First-principles data

- BeV2O6 in I4/mmm: r2SCAN+U volume per atom 22.7 Å³ per atom
- IrBaSi in P2₁3, No. 198: PBE volume per atom 24.7 Å³ per atom
- VCuCsSe₃ in Cmc2₁, No. 36: r2SCAN volume per atom 26.4 Å³ per atom
- HfCr₃MgN₅ in Cm, No. 8: r2SCAN volume per atom 9.7 Å³ per atom
- K2AgBi in Cmcm: HSEsol volume per atom 35.0 Å³ per atom [measured: K2AgBi (C2221): volume = 35.01 Å³/atom (diffraction)]
- GeP (germanium monophosphide) in Fm3̄m, No. 225: r2SCAN+D4 volume per atom 16.8 Å³ per atom [measured: GeP (C2/m): volume = 20.75 Å³/atom (90 K, diffraction)]
- Zn₄CuPt₄Cr in P4mm, No. 99: PBE volume per atom 14.3 Å³ per atom
- spinel cobalt manganite: PBE volume per atom 10.7 Å³ per atom